Computed values

In the lab, unstrained MnO2 (rutile, P42/mnm) shows an ordered moment of 2.34 μB (for Mn, neutron scattering). With DFT (PBE), we obtain for beta-manganese dioxide (P42/mnm, No. 136) (under biaxial strain of -1.5% in the (100) plane, other dimensions fixed) a density of states within about 0.2 eV of the Fermi energy of 0.189 states/eV per atom, a maximum local spin moment of 2.461 μ_B, an elastic strain energy of 6.945 meV atom⁻¹ and a mean biaxial stress (tension positive) of -7.469 GPa.
With DFT (PBE), we obtain for H4Na2NiO10Se2 (P-1, No. 2) (biaxial ε∥ = +2%, (100) plane) a calculated band gap of 1.48 eV.
With rev-vdW-DF2, we obtain for ordered GeS0.125Se0.875 (Pm, No. 6) (biaxial ε∥ = +1.5%, (001) plane) an a-axis length of 8.875 Å, a lattice parameter b of 3.924 Å, a unit-cell parameter c of 10.89 Å, a density ρ of 5.104 g/cm3, an average nearest-neighbor distance of 2.564 Å and a minimum distance from Ge to its nearest neighbors of 2.437 Å.
With GW (G₀W₀@PBE), we obtain for GaN3ScY (P3m1, No. 156) a calculated band gap of 1.53 eV.
With DFT (PBEsol), we obtain for WMo (Cmmm) a lowest zone-center optical phonon frequency (negative if imaginary) of 144.5 cm⁻¹.
Calculations on Hf3Ge3N8 (Imm2) with r2SCAN+D3(BJ)-ATM yield a lowest zone-center optical phonon frequency (negative if imaginary) of 83.04 cm⁻¹, an ε∞ (isotropic average) of 7.770 and a n_avg (long-wavelength limit, mean over directions) of 2.788.
In experiments on Au (Fm-3m), the bulk modulus is 171 GPa. With r2SCAN meta-GGA, we obtain for gold (Au) a bulk modulus B0 of 156 GPa.
With DFT (PBE), we obtain for NiMg (Pm-3m) a density of states within about 0.2 eV of the Fermi energy of 0.648 states/eV per atom.